Simulation summary

* tetragonal MgSO₄ in I4̄, -0.5% uniaxial strain along [001]: DFT (r2SCAN) cell volume per atom 16.9 Å³/atom; vs experimental value: unstrained MgSO4 (Pnma): volume 11.35 Å³/atom (diffraction)
* tetragonal PdAgAl₂ in P4/mmm: DFT (r2SCAN) product of resistivity and electron mean free path in the ab plane 11.25 10⁻¹⁶ Ω m², ρ × λ parallel to the c axis 12.22 10⁻¹⁶ Ω m²
* monoclinic Ir₂SbAsSe₂ in P2₁, -2.25% uniaxial strain along [001], other dimensions held: rMGGAC calculated band-gap energy 1.53 eV
* Al2Te3 in Imm2: SOGGA cell volume per atom 30.6 Å³/atom